Calculated properties

Q: What does PBE give for PbMnF4 [Cmc21]?
A: The cell volume per atom is 15.7 Å³/atom.

Task: estimate the r2SCAN result for Cd3NaKO4 [No. 8].
Answer: cell volume per atom 16.7 Å³/atom

Q: What does r2SCAN+U+rVV10 give for CrV2F6 [P21/c]?
A: The cell volume per atom is 12.4 Å³/atom.

Task: estimate the r2SCAN result for orthorhombic BaSc$_2$OF$_6$ [Cmcm, orthorhombic].
Answer: cell volume per atom 14.0 Å³/atom

Q: What does r2SCAN give for NiAs-type magnesium polonide?
A: The cell volume per atom is 28.9 Å³/atom.

Q: What does r2SCAN give for orthorhombic neodymium oxyhydride (NdHO) [Pnma, orthorhombic]?
A: The cell volume per atom is 12.3 Å³/atom.

Q: What does r2SCAN give for orthorhombic LiMg$_2$AlO$_4$ [Cmmm, orthorhombic]?
A: The cell volume per atom is 8.7 Å³/atom.

Q: What does PBE give for Ti3SnN [Pm-3m]?
A: The cell volume per atom is 14.9 Å³/atom.

Q: What does r2SCAN+rVV10 give for orthorhombic PtGeS [Pca2$_1$, orthorhombic]?
A: The cell volume per atom is 16.9 Å³/atom.

Q: What does r2SCAN give for tetragonal KAg$_2$CaTe$_4$ [I4mm, tetragonal]?
A: The cell volume per atom is 29.4 Å³/atom.

Q: What does r2SCAN+U give for CuMnF6 [P-1]?
A: The cell volume per atom is 11.5 Å³/atom.

Task: estimate the PBE result for cubic Cs$_2$LiGdI$_6$ [Fm-3m, cubic].
Answer: cell volume per atom 44.8 Å³/atom

Task: estimate the r2SCAN result for hexagonal K$_2$BaAu$_3$Bi$_3$ [P6$_3$/mcm, hexagonal].
Answer: cell volume per atom 33.7 Å³/atom

Task: estimate the r2SCAN result for Mg3Fe9Cr4O24 [P1].
Answer: cell volume per atom 10.6 Å³/atom

Q: What does r2SCAN give for PrMg5Bi4 [P-3m1]?
A: The cell volume per atom is 29.2 Å³/atom.

Task: estimate the r2SCAN result for ilmenite CdTiO3 [R-3].
Answer: cell volume per atom 11.8 Å³/atom
As measured, it has a volume of 11.85 Å³/atom (diffraction).